First-principles data

PBEsol run on BaY2MnO5 (Immm), +0.8% uniaxial strain along [100] finished: volume = 13.7 Å³ per atom
SevenNet-l3i5 (machine-learned potential) run on platinum nickel sulfide (PtNiS₂) (Pmmm), (001) biaxial strain, ε = -1.5% finished: volume = 17.1 Å³ per atom
PBE+U run on nickel zirconium oxide (Ni₂ZrO₄) (C2/c) finished: volume = 11.9 Å³ per atom
PBEsol run on CuGaOTe (P3m1) finished: volume = 18.1 Å³ per atom
PBE run on SrTl intermetallic (Pm-3m) finished: volume = 35.0 Å³ per atom; vs observed: volume = 32.58 Å³/atom (diffraction)
PET-OMat-S (machine-learned potential) run on RbAuC₂N₂ (R-3), (0001) biaxial strain, ε = +1.6% finished: volume = 28.1 Å³ per atom; vs observed: unstrained RbAuC2N2 (C2/c): volume = 22.07 Å³/atom (diffraction)
SevenNet-l3i5 (machine-learned potential) run on TiSiC₂ (P6₃mc), -1.5% uniaxial strain parallel to [1-100] finished: volume = 11.8 Å³ per atom
PBE run on YTlOSe (Pmm2), (010) biaxial strain, ε = +0.8% finished: volume = 29.8 Å³ per atom
LDA run on TiBNP (P-6m2) finished: volume = 11.6 Å³ per atom
PET-OMat-S (machine-learned potential) run on palladium nickel silicide (PdNiSi₂) (P2₁/m) finished: volume = 13.6 Å³ per atom
PET-OMat-S (machine-learned potential) run on aluminum titanium carbide (Al₄TiC₄) (P-3m1) finished: volume = 11.3 Å³ per atom
PBE+D3(BJ) run on Sn₃S₄Se₂ (P3m1), (0001) biaxial strain, ε = +1.2% finished: volume = 23.7 Å³ per atom
r2SCAN run on MgZr₂N₃I (P4/mmm) finished: volume = 15.5 Å³ per atom
AM05 run on Cd4SeTe3 (Pm) finished: volume = 32.7 Å³ per atom
r2SCAN run on CuGaS2 (P4/mmm) finished: volume = 15.7 Å³ per atom; vs observed: CuGaS2 (I-42d): volume = 18.75 Å³/atom (diffraction)
r2SCAN run on PtPdSi2 (Pmc21), -1% uniaxial strain along [001] finished: volume = 14.9 Å³ per atom
PET-OMat-S (machine-learned potential) run on scandium indium nitride (Sc₃In₂N₅) (I4/mmm), (001) biaxial strain, ε = -2% finished: volume = 11.9 Å³ per atom
MACE-MPA-0 (machine-learned potential) run on In2Al3BN6 (P3m1) finished: volume = 11.5 Å³ per atom
PBEsol run on ZnTe (F-43m) finished: volume = 27.9 Å³ per atom; vs observed: volume = 28.22 Å³/atom (diffraction)
MACE-MPA-0 (machine-learned potential) run on SiO2 (P6222), +0.8% biaxial strain in the (11-20) plane finished: volume = 14.1 Å³ per atom; vs observed: unstrained SiO2 (P6222): volume = 13.23 Å³/atom (diffraction)
PBE run on CoSi (cobalt monosilicide) (Fm-3m) finished: volume = 12.7 Å³ per atom
LDA run on Ga₄As₃Sb (R3m) finished: volume = 23.9 Å³ per atom
LDA run on Ag7Cd (Cmmm) finished: volume = 16.5 Å³ per atom
GFN1-xTB (tight binding) run on zirconium titanium nitride (ZrTi₆N₇) (C2/m), (001) biaxial strain, ε = -0.8% finished: volume = 9.2 Å³ per atom